First-principles data

Mg5 Y1 (R32, no. 155), neutral yttrium vacancy, 24-atom cell
functional: PBEsol
N(E) within ~0.4 eV of E_F: 0.627 states/eV per atom

C1 N2 Nb3 (P6̄2m, no. 189), (101̄0) face, 8.9 Å film
functional: N12
computed VBM–CBM gap: 0.00 eV

Rh7 Y1 (Fm3̄m, no. 225), ruthenium incorporated on the rhodium sublattice (next to 12 Rh), 1 in 28
functional: SOGGA
substitutional energy: 0.04 eV

Ru1 V5 (Cmmm, no. 65)
functional: PBEsol
N(E) within ~0.4 eV of E_F: 1.034 states/eV per atom

Ag7Cu (P4/mmm)
functional: PET-OMAD-S (machine-learned potential)
remark: without LO-TO splitting
ω_max(Γ): 201 cm⁻¹

Na2 S1 Se1 Sr1 (C2/m, no. 12)
functional: SevenNet-0 (machine-learned potential)
bulk modulus K: 32 GPa

ZrTiNbN3 (C2/c)
functional: SevenNet-0 (machine-learned potential)
cell volume per atom: 11.1 A^3/atom

ScPtNiGa (P63mc), (10-10) surface, 7.2 Å film
functional: HSE06
N(E) within ~0.2 eV of E_F: 0.450 states/eV per atom

Pt1 Rh3 (P4/mmm, no. 123)
functional: LDA
N(E) within ~0.2 eV of E_F: 1.371 states/eV per atom
average Fermi velocity: 4.011 10⁵ m/s

Cu2 Ga2 Y1 (I4/mmm, no. 139), strontium incorporated on the yttrium sublattice, 1 in 5
functional: BEEF-vdW
remark: doubtful: the average over energy may be far from the value at the Fermi level itself, and can even change the other way
N(E) within ~0.4 eV of E_F: 0.505 states/eV per atom

α-RuP₄, (010) face, 7.0 Å film
functional: r2SCAN
ionization potential (IP): 5.26 eV

Fe3Co3Pt2Ni2 (P4mm), neutral Fe vacancy (site 2 of 3), 40-atom cell
functional: r2SCAN
N(E) within ~0.4 eV of E_F: 0.613 states/eV per atom
spin polarization near the Fermi level: -57.28 %
total magnetization of the cell: 63.27 μB
largest single-site spin moment (m_max): 3.111 μB

C1 Mg1 Ti2 (R3m, no. 160), (112̄0) face, 4.6 Å film
functional: PBEsol
surface energy: 2.20 J/m^2

B20 RuGe (P2₁3, no. 198)
functional: LAK
computed width of the largest electronic gap close to E_F: 0.268 eV
computed energy separation between the highest filled and lowest empty states: 0.268 eV
experimental value: band gap = 0.15 eV (B20 cubic, ceramic, electrical resistivity)

half-Heusler ZrPdGe (F-43m)
functional: MACE-MPA-0+D3(BJ) (machine-learned potential)
formation energy: -0.76 eV atom⁻¹

YRuAl11 (P-1), neutral N interstitial, 26-atom cell, from the pure elements
functional: HSE06
remark: doubtful: it includes the strain energy of another functional's geometry
defect formation enthalpy ΔH_f: -1.81 eV

Bi1 Ge1 Pt2 (Pbcm, no. 57), (100) face, 7.8 Å film
functional: HSE06
remark: doubtful: it includes the strain energy of another functional's geometry
surface energy: 0.46 J/m^2

Co7 Ni2 Pd1 (P3m1, no. 156)
functional: EAM (force field)
elastic constant C44: 54.62 GPa
VRH Poisson's ratio: 0.346

Sc5Sb4S (I4/mmm)
functional: PBEsol
cell volume per atom: 23.0 A^3/atom

Rh8Ni (I4/mmm), (001) surface, 5.6 Å film
functional: r2SCAN+SOC
work function φ: 4.93 eV

WPd12 (Im-3), Co substituting for Pd, 1 in 24
functional: r2SCAN
N(E) within ~0.4 eV of E_F: 0.920 states/eV per atom
spin polarization near the Fermi level: -7.22 %
total magnetization of the cell: 2.94 μB
largest single-site spin moment (m_max): 2.325 μB

beta-ZnMoO₄, (001) face, 4.9 Å film
functional: HSEsol
remark: doubtful: it includes the strain energy of another functional's geometry
surface energy: 0.49 J/m^2

Bi1 Hf2 Sb1 Ti2 (I4mm, no. 107), (100) face, 7.9 Å film
functional: r2SCAN+SOC
N(E) within ~0.2 eV of E_F: 1.125 states/eV per atom

B2 Ba1 Co2 (I4/mmm, no. 139), (101) face, 13.7 Å film
functional: HSE06
N(E) within ~0.2 eV of E_F: 0.291 states/eV per atom